[HSEsol] orthorhombic SiS2 (Ibam), +1.2% uniaxial strain along [100]: calculated bandgap energy = 3.70 eV
[r2SCAN meta-GGA] NaAg2 (Fd-3m), biaxially strained by +1% in the (001) plane: calculated bandgap energy = 0.00 eV; vs observed: unstrained NaAg2 (Fd-3m): band gap 0 eV (a metal, no gap)
[optB86b-vdW] 2H-SnS2, biaxially strained by -2% in the (0001) plane: calculated bandgap energy = 1.29 eV; vs observed: unstrained SnS2 (hexagonal, P-3m1): band gap 2.3 eV
[GLLB-SC] CdGeO3 ilmenite (R-3): calculated bandgap energy = 3.43 eV
[HSE06 hybrid DFT] zincblende InP (F-43m), -0.75% strain applied along the [001] axis: calculated bandgap energy = 1.26 eV; vs observed: unstrained InP (cubic (-43m), F-43m): band gap 1.35 eV
[r2SCAN meta-GGA] AlB3N4 (P-4m2), -2.25% biaxial strain in the (100) plane: calculated bandgap energy = 3.62 eV
[rSCAN] antifluorite Be2C, +0.8% strain applied along the [111] axis: calculated bandgap energy = 1.52 eV
[r2SCAN meta-GGA] VNb2N3 (P-6m2), keeping the TaNb2N3 lattice: calculated bandgap energy = 0.00 eV
[GW (G0W0@LDA)] rocksalt MgSe (Fm-3m), at 4.5 gigapascals: calculated bandgap energy = 2.86 eV; vs observed: MgSe (zinc blende, F-43m) at ambient pressure: band gap 4.05 eV (300 K)
[DFT (PBE)] CaBr2 (Fm-3m): calculated bandgap energy = 3.86 eV
[DFT (PBE)] C15 HfZn2: calculated bandgap energy = 0.00 eV; vs observed: band gap 0 eV (cubic Laves, MgCu2 type, a metal, no gap)
[GW (G0W0@PBE)] MgZnO2 (P4/mmm), +1.2% biaxial strain in the (001) plane: calculated bandgap energy = 3.19 eV; vs observed: Mg0.5Zn0.5O (alloy): band gap 4.5 eV (film)
[HSE06@PBE] LiNO3 (R-3c), biaxially strained by +2.4% in the (0001) plane: calculated bandgap energy = 5.26 eV
[BLYP] gamma-Mg2SiO4: calculated bandgap energy = 5.31 eV; vs observed: Mg2SiO4 (forsterite, Pnma): band gap 8.7 eV (300 K, normal-incidence specular reflectance)
[HSE06 hybrid DFT] Ga2BP3 (P3m1): calculated bandgap energy = 1.63 eV
[HSE06@PBE] Ga2AlPSb2 (I-4m2): calculated bandgap energy = 1.12 eV